Fe$_4$ZrSi$_2$ (P4$_2$/mnm, tetragonal) by DFT (PBEsol) => energy of formation -0.6 eV per atom
MoVTa, thin film exposing the (100) face, ca. 8 Å thick, in the ordered crystal's own setting, outermost V sites occupied by Ti by HSE06 hybrid DFT => theoretical band gap 0.0 eV
lead squarate (I4$_1$/amd, tetragonal), neutral vacant C site (2-fold site), 36-atom supercell by HSE06 hybrid DFT => theoretical widest gap near the Fermi level 2.982 eV, theoretical gap between filled and empty levels 2.982 eV, net spin moment of the cell 2 μB, largest spin moment on one atom 0.695 μB
Sr3Pd2As3 (Cmcm), (010) surface, 11.2 Å film by DFT (PBEsol) => density of states within about 0.2 eV of the Fermi level 0.516 states/eV per atom
D022 niobium trialuminide (I4/mmm, tetragonal), Mg atom occupying an Al lattice site (site 1 of 2), 1 out of 27 by r2SCAN+SOC => density of states within about 0.4 eV of the Fermi level 0.207 states/eV per atom
(010)-oriented SnBaS$_3$ surface (Pnma, orthorhombic), 7.9 Å thin film by HSE06 hybrid DFT => electron affinity 3.6 eV
(110)-oriented TaMg$_2$N$_3$ surface (C2/c, monoclinic), 9.9 Å thin film by HSE06 hybrid DFT => mean distance to the nearest neighbour 1.984 Å, distance between the film's outermost nuclei 8.849 Å, shortest distance between two atoms 1.861 Å
Zr3Ag3S8 (R-3m), Hf substituting for Zr, 1 in 6 by r2SCAN+SOC (remark: doubtful: it includes the strain energy of another functional's geometry) => substitution energy 0.0 eV
Sr3Sn2GeF18 (R32) by BLYP+D3(BJ) (remark: doubtful: it includes the strain energy of another functional's geometry) => energy of formation -3.1 eV per atom
(110)-oriented Pd$_8$Fe surface (I4/mmm, tetragonal), 11.6 Å thin film by HSE06 hybrid DFT (remark: doubtful: it includes the strain energy of another functional's geometry) => surface energy 1.5 J/m²
Fe3Ge (Fm-3m) by PET-OMat-S (machine-learned potential) => volume 12 Å³ per atom [lab value: Fe3Ge (P63/mmc): volume 12.21 Å³/atom (diffraction)]
PtLaAs (P6$_3$/mmc, hexagonal), Al atom occupying a Pt lattice site, 1 out of 8 by r2SCAN+D3(BJ) => density of states within about 0.4 eV of the Fermi level 0.457 states/eV per atom
Si$_3$CGe$_2$ (Cm, monoclinic), neutral interstitial Ge, 36 atoms per supercell, pure elements as reference by HSE06 hybrid DFT (remark: doubtful: it includes the strain energy of another functional's geometry) => defect formation energy 3.1 eV
GaInCuAgSe$_4$ (I$\bar{4}$, tetragonal), Hg atom occupying an In lattice site, 1 out of 4 by DFT (PBEsol) => substitution energy 1.1 eV
ordered Sr$_{0.5}$Ca$_{0.5}$CuCl$_4$ (I422, tetragonal) by DFT-LDA => net moment 0.1 μB per atom
LaAuGa2Al4 (P4/mmm) by HSE06 hybrid DFT => elastic constant C33 145.9 GPa, elastic constant C44 59.79 GPa, Poisson's ratio (Hill average) 0.304